Simulation summary

BEEF-vdW predicts that SnInSeS in R3m has an average volume per atom of 27.2 Å3/atom. r²SCAN predicts that NbSi2C3 in I-4m2 has an average volume per atom of 11.7 Å3/atom. PET-OMat-S (machine-learned potential) gives Nb8Au in I4/mmm an average volume per atom of 18.2 Å3/atom. r²SCAN+SOC predicts that Pt3Pd3GeSi2 in P-62m has an average volume per atom of 14.8 Å3/atom. LDA predicts that calcium stannate (CaSnO3) in Cmcm has an average volume per atom of 11.7 Å3/atom. In the lab, CaSnO3 (Pm-3m) shows a volume of 10.97 Å³/atom (diffraction). HSE predicts that NbAg5 in P4/mmm has an average volume per atom of 17.5 Å3/atom. GGA-PBEsol predicts that LiRh2Al in Fm-3m has an average volume per atom of 12.5 Å3/atom. OFR2 predicts that LiAgTa2O6 in R3 has an average volume per atom of 11.4 Å3/atom. GGA-PBEsol gives HfSnO4 in Cmmm ((100) plane strained biaxially by -1.5%) an average volume per atom of 12.1 Å3/atom. Stillinger-Weber (force field) gives Cd4HgSSe4 in R3m ((0001) plane strained biaxially by -0.8%) an average volume per atom of 26.9 Å3/atom. PET-OMat-S (machine-learned potential) gives Sc4AsSe3 in Cmmm ((001) plane strained biaxially by +3%) an average volume per atom of 21.5 Å3/atom. HSE predicts that NiPd3In8 in Pm-3m has an average volume per atom of 21.3 Å3/atom. LDA predicts that In2Al3P4Sb in R3m has an average volume per atom of 23.6 Å3/atom. r²SCAN predicts that Cu2CoCrO4 in C2/m ((001) plane strained biaxially by +2.4%) (remark: doubtful: the run may have ended in a false, metastable or unconverged electronic or spin state) has an average volume per atom of 10.7 Å3/atom. PET-OMAD-S (machine-learned potential) gives Zn3Mg3Se5Te in P3m1 an average volume per atom of 25.2 Å3/atom. HSE gives Nb2Pd in P4/nmm an average volume per atom of 16.8 Å3/atom. PET-OMat-S (machine-learned potential) predicts that YTi2N3 in P-3m1 has an average volume per atom of 11.0 Å3/atom. PET-OMAD-S (machine-learned potential) gives ScGaAl2N4 in Cmmm (uniaxially strained by -0.75% along [100]) an average volume per atom of 9.3 Å3/atom. GGA-PBEsol gives LaGaSe2 in P21/m an average volume per atom of 23.9 Å3/atom. r²SCAN gives YFeB2O6 in R-3 (remark: not the ground state) an average volume per atom of 10.4 Å3/atom. TPSS predicts that TiMoN2 in P312 has an average volume per atom of 9.9 Å3/atom. LDA predicts that CaMgScIn in F-43m has an average volume per atom of 23.4 Å3/atom. LDA gives MgZnO2 in Cmmm (at 1.5 GPa) an average volume per atom of 11.9 Å3/atom. r²SCAN predicts that HfMoZrCN2 in Cmcm (at 8 GPa) has an average volume per atom of 11.2 Å3/atom.